As1 Ba1 Cd1 F1 [P4/nmm]; DFT-r2SCAN; V/N: 23 Å^3/atom
Ge4 Ni3 Pd1 [Pm], -2.25% uniaxial strain along [001]; DFT-PBE; V/N: 15 Å^3/atom
In1 Sb1; DFT-r2SCAN; V/N: 35 Å^3/atom; vs measured: volume 34.12 Å³/atom (diffraction)
Ag3 Ni3 Sn2 [Pm], +1.6% uniaxial strain along [100]; PET-OMat-S (machine-learned potential); V/N: 16 Å^3/atom
B1 N1 [Fmm2]; rev-vdW-DF2; V/N: 9 Å^3/atom; vs measured: B1 N1 (F-43m): volume 5.91 Å³/atom (diffraction)
TaNbP2 [C2], +1% biaxial strain in the (010) plane; PET-OMat-S (machine-learned potential); V/N: 16 Å^3/atom
tetragonal Fe2As [P4/nmm], +1.5% biaxial strain in the (001) plane; PET-OMat-S (machine-learned potential); V/N: 14 Å^3/atom; vs measured: unstrained Fe2As (P4/nmm): volume 13.10 Å³/atom (diffraction)
ordered Cd0.25Zn0.75Se [P-43m]; Stillinger-Weber (force field); V/N: 24 Å^3/atom
Ir1 O4 Sr2 [I4/mmm], at 6 GPa; DFT-PBE; V/N: 14 Å^3/atom; vs measured: Ir1 O4 Sr2 (I41/acd) at ambient pressure: volume 13.89 Å³/atom (diffraction)
Ag1 Bi4 Co1 [P21/c]; DFT-PBE; V/N: 26 Å^3/atom
B6 Ca1 [Pm-3m]; DFT-PBE; V/N: 10 Å^3/atom; vs measured: volume 10.21 Å³/atom (diffraction)
As1 B3 Ga3 N5 [P3m1]; r2SCAN+rVV10; V/N: 10 Å^3/atom
La1 Ru3 Si2 [P6/mmm], started as P63/mcm; SevenNet-0 (machine-learned potential); V/N: 17 Å^3/atom; vs measured: La1 Ru3 Si2 (P63/m): volume 16.55 Å³/atom (diffraction)
Ga1 N1, +0.5% uniaxial strain along [11-20]; Stillinger-Weber (force field); V/N: 12 Å^3/atom; vs measured: unstrained Ga1 N1 (P63mc): volume 11.52 Å³/atom (diffraction)
MnSeO4 [Cmcm], spins ferromagnetic; RPBE+U; V/N: 15 Å^3/atom; vs measured: MnSeO4 (Pnma): volume 13.39 Å³/atom (diffraction)
M-type LuTaO4 [C2/c], at 5 GPa; DFT-PBE; V/N: 12 Å^3/atom; vs measured: LuTaO4 (P2/c) at ambient pressure: volume 11.92 Å³/atom (diffraction)
F1 Tl1 [Fm-3m]; MACE-MPA-0 (machine-learned potential); V/N: 23 Å^3/atom; vs measured: F1 Tl1 (Pma2): volume 21.63 Å³/atom (diffraction)
Ge1 N4 Si2 [Pm], -1.6% biaxial strain in the (100) plane; PET-OMat-S+D3(BJ) (machine-learned potential); V/N: 11 Å^3/atom
Al1 N3 Y2 [C2/m]; DFT-PBE; V/N: 13 Å^3/atom
MnAs2O6 [P-31m], -1.6% uniaxial strain along [11-20]; SevenNet-0 (machine-learned potential); V/N: 11 Å^3/atom
Al1 Au3 Fe6 Tm1 [R-3c]; DFT-PBE; V/N: 17 Å^3/atom
Ag2 Cu1 Sn1 [P-6m2], at 4 GPa; DFT-PBEsol; V/N: 17 Å^3/atom
Pt1 Rh1 Ru2 [P3m1]; SevenNet-0 (machine-learned potential); V/N: 15 Å^3/atom
ordered PtSi0.25Ge0.75 [Pm]; DFT-PBEsol; V/N: 16 Å^3/atom
Co1 Cu2 Pt2 [R3m], -3% uniaxial strain along [11-20]; EAM (force field); V/N: 12 Å^3/atom
β-Sn3N4 [P63/m]; PBE+D3(BJ); V/N: 17 Å^3/atom
MgSc2GeO6 [P21/c]; rigid-ion Morse (force field); V/N: 10 Å^3/atom
chalcopyrite CuInS2 [I-42d]; DFT-PBEsol; V/N: 21 Å^3/atom; vs measured: volume 21.20 Å³/atom (diffraction)
O3 Sn1 Zn1 [C2/m], +4.5% uniaxial strain along [001]; DFT-PBE; V/N: 13 Å^3/atom
Ag1 Cu1 Li4 Sb2 [R3m]; PET-OMat-S (machine-learned potential); V/N: 17 Å^3/atom
ordered Cd0.8Hg0.2Te [R3m], +1.6% biaxial strain in the (0001) plane; DFT-PBEsol; V/N: 35 Å^3/atom
As1 Ga1, -1% uniaxial strain along [001]; GFN1-xTB (tight binding); V/N: 24 Å^3/atom; vs measured: unstrained As1 Ga1 (F-43m): volume 22.59 Å³/atom (diffraction)